DFT results

With PBE, we obtain for ordered Cd₀.₅Hg₀.₅Te (P6̄m2) (at 1 GPa) a volume of 34.5 Å^3/atom.
With PET-OMAD-S (machine-learned potential), we obtain for CaC2-type BaC₂ a volume of 22.3 Å^3/atom.
Calculations on SnGe (P63mc) with rSCAN yield a volume of 28.7 Å^3/atom.
Calculations on Ge₃HfO₈ (C2/m) with PBE yield a volume of 10.5 Å^3/atom.
Calculations on LaNaS₆Ti₂ (Amm2) with MACE-MPA-0 (machine-learned potential) yield a volume of 21.7 Å^3/atom.
With EAM (force field), we obtain for FeNi₄Pd₂Pt (Pmm2) (+1% biaxial strain in the (010) plane) a volume of 12.5 Å^3/atom.
Calculations on Si2CGe (P3m1) (-0.8% biaxial strain in the (11-20) plane) with PET-OMat-S (machine-learned potential) yield a volume of 15.1 Å^3/atom.
Calculations on HfSe₆SnSr₂ (P4/mmm) (at 2.5 GPa) with PBE yield a volume of 28.5 Å^3/atom.
With PBEsol, we obtain for CoMgO₂ (Pmn2₁) a volume of 11.6 Å^3/atom.
Calculations on CdHgSeTe (I4̄m2) with PET-OMAD-S (machine-learned potential) yield a volume of 31.4 Å^3/atom.
Calculations on ordered Nb₀.₅Ta₀.₅Si (Pmm2) (at 2.5 GPa) with r2SCAN yield a volume of 15.4 Å^3/atom.
Calculations on Zr2TiMoS8 (P2/m) (+1% uniaxial strain along [100]) with rev-vdW-DF2 yield a volume of 20.1 Å^3/atom.
With PET-OMAD-S (machine-learned potential), we obtain for BaO₈Sr₂TiW (R3m) a volume of 15.5 Å^3/atom.
Calculations on ScSi₄Sn₃ (Pm3̄m) with PBE yield a volume of 22.3 Å^3/atom.
With PBEsol, we obtain for M'-O₄TaY (started as Pc) a volume of 12.1 Å^3/atom. Measurements on O4TaY (P2/c) find a volume of 12.22 Å³/atom (diffraction).
Calculations on ZnSiN2 (P21/c) (-1% biaxial strain in the (001) plane) with PBE yield a volume of 11.0 Å^3/atom.
With PBE, we obtain for ordered Sn₀.₁₂₅Si₀.₃₇₅Ge₀.₅ (Cm) (Cm order with 42% unlike pairs) a volume of 23.8 Å^3/atom.
Calculations on La₂NiO₆Sc (P4/mmm) with PBEsol yield a volume of 11.9 Å^3/atom.
Calculations on HfO₆Pb₂Sn (P4/mmm) (at 5 GPa) with r2SCAN yield a volume of 13.3 Å^3/atom.
With LDA, we obtain for GaGe₂SbTe₅ (P3m1) (+1.5% biaxial strain in the (0001) plane) a volume of 27.3 Å^3/atom.
With MACE-MPA-0 (machine-learned potential), we obtain for chalcopyrite CuInTe₂ a volume of 31.3 Å^3/atom. When CuInTe2 (I-42d) is measured, the volume is 29.33 Å³/atom (diffraction).
With Tersoff (force field), we obtain for B4 OZn (-1.6% uniaxial strain along [1-100]) a volume of 11.8 Å^3/atom. Experimentally, unstrained OZn (P63mc) has a volume of 11.80 Å³/atom (diffraction).
With LDA, we obtain for Ga₇N₂P₅ (R3m) (+1% biaxial strain in the (0001) plane) a volume of 17.6 Å^3/atom.
With PET-MAD-S 1.6 (machine-learned potential), we obtain for beta-NiZn (Pm3̄m) a volume of 11.5 Å^3/atom. In the lab, it shows a volume of 12.30 Å³/atom (diffraction).
Calculations on V4S7Se (R3m) with PET-OMat-S (machine-learned potential) yield a volume of 17.9 Å^3/atom.
Calculations on Ta2SiGe (Pmmm) with PET-OMat-S (machine-learned potential) yield a volume of 16.5 Å^3/atom.
With PBE+D3(BJ), we obtain for ordered In₀.₂₅Ga₀.₇₅S (P3m1) a volume of 22.7 Å^3/atom.
With rev-vdW-DF2, we obtain for Ti (Fm-3m) a volume of 17.0 Å^3/atom. In the lab, Ti (P63/mmc) shows a volume of 17.64 Å³/atom (diffraction).
Calculations on B₄GeZn (Pmmm) with PBEsol yield a volume of 9.5 Å^3/atom.
With PET-MAD-S 1.6 (machine-learned potential), we obtain for CdSbS2Br (C2/m) (-3% uniaxial strain along [100]) a volume of 25.0 Å^3/atom. When unstrained CdSbS2Br (C2/m) is measured, the volume is 24.56 Å³/atom (293 K, diffraction).
With PBEsol, we obtain for PbAl2TiO6 (I-42m) (at 20 GPa) a volume of 9.1 Å^3/atom.
With PBEsol, we obtain for BaO₆PbTi₂ (Pm) a volume of 12.6 Å^3/atom.